Computed values

[DFT-LDA] Sr4Bi2O in I4mm, (100) surface, 9.9 Å film: theoretical smallest direct gap = 0.403 eV
[GGA-PBEsol] orthorhombic AuAg3 in Pnma: density of states within about 0.4 eV of the Fermi level = 0.252 states/eV per atom
[HSE03] hexagonal AuZn5 in P-62m: density of states within about 0.2 eV of the Fermi level = 0.142 states/eV per atom
[GGA-PBEsol] tetragonal Co2AgCu in I4/mmm, substitutional Ni on the Cu site, 1 in 9: lattice constant a = 3.559 Å, lattice constant c = 7.748 Å, mean distance from the doped site to its 12 nearest neighbours = 2.578 Å, change in volume per atom = -0.281 %
[rVV10] 1T-TaS2 in P-3m1, substitutional Pb on the Ta site, 25% Pb: density of states within about 0.4 eV of the Fermi level = 0.310 states/eV per atom
[vdW-DF3-opt2] rhombohedral Au3Cu(11-20) in R-3m, 8.5 Å film: work function = 5.2 eV
[DFT-LDA] rhombohedral Sn3Ge4 in R-3m, substitutional As on the Ge site (site 2 of 4), 1 in 24: substitution energy = 0.3 eV
[HSE06 hybrid DFT] WAs2 in C2/m, Ta substituting for W, 25% Ta: density of states within about 0.4 eV of the Fermi level = 0.359 states/eV per atom
[GGA-PBEsol] monoclinic FrVTe2(001) in C2/c, 5.6 Å film: surface energy = 0.4 J/m²
[SevenNet-l3i5+D3(BJ) (machine-learned potential)] trigonal In2NP in P3m1, neutral P monovacancy (site 1 of 2), 32-atom cell, from the pure elements: formation energy = 1.0 eV
[HSE06 hybrid DFT] Cd5HgSe6 in Cm, Cu substituting for Cd (site 4 of 5), 1 in 15 (remark: doubtful): net spin moment of the cell = 1 μB, largest spin moment on one atom = 0.417 μB
[GGA-PBEsol] monoclinic ordered Sn0.3125Ge0.3125Si0.375 in Cm: shear modulus (Hill average) = 33.88 GPa, Young's modulus (Hill average) = 85.93 GPa, Poisson's ratio (Hill average) = 0.268, Vickers hardness (empirical estimate) = 5.116 GPa
[PBEsol0] monoclinic PbSnO3 in C2/c, neutral O monovacancy (site 2 of 3), 40-atom cell: theoretical widest gap near the Fermi level = 2.803 eV, theoretical gap between filled and empty levels = 2.803 eV; vs measured: undoped PbSnO3 (Fd-3m): band gap = 2.8 eV (powder, UV-vis diffuse reflectance)
[HSE06 hybrid DFT] monoclinic Sc8As3Se4 in C2/m: density of states within about 0.4 eV of the Fermi level = 0.361 states/eV per atom
[vdW-DF-C09] triclinic PbBi3Fe3TiO12 in P1 (remark: not the ground state): largest spin moment on one atom = 3.974 μB
[GGA-PBEsol] rhombohedral SrTiO3(11-20) in R-3, 5.4 Å film: ionization energy = 5.9 eV; vs measured: SrTiO3 (cubic perovskite, Pm-3m): ionisation energy = 7.5 eV ((001) face, photoelectron spectroscopy)
[r²SCAN+D3(BJ)] trigonal TiSnS4 in P3m1, neutral Sn monovacancy (site 1 of 2), 36-atom cell (remark: doubtful: the moment doesn't fit the electron count, so bands are partly filled on this k-mesh): net spin moment of the cell = 2.25 μB, largest spin moment on one atom = 0.434 μB
[HSE06 hybrid DFT] 2H-WTe2 in P63/mmc, sheet, 3 layers: theoretical smallest direct gap = 1.381 eV
[r2SCAN meta-GGA] AgCd2GaSe4 in I-42m, (100) surface, 9.0 Å film: ionization energy = 6.0 eV
[GGA-PBEsol] Si2CGe in C2/m, (010) surface, 3.5 Å film: mean distance to the nearest neighbour = 1.895 Å, distance between the film's outermost nuclei = 2.712 Å, shortest distance between two atoms = 1.385 Å
[HSE06 hybrid DFT] Pt3SeS5, substitutional Al on the Pt site (next to 6 S) in a sheet, 1 in 9 (remark: doubtful): work function = 6.5 eV
[WC] Ru3CuAl2 in P-3m1, (11-20) surface, 8.4 Å film: work function = 4.7 eV
[HSE06 hybrid DFT] triclinic VNb4O12 in P1: theoretical gap between filled and empty levels = 2.974 eV, largest spin moment on one atom = 0.811 μB
[r²SCAN+rVV10] tetragonal Sr2CuCrO3S(100) in P4/nmm, 9.7 Å film: ionization energy = 3.2 eV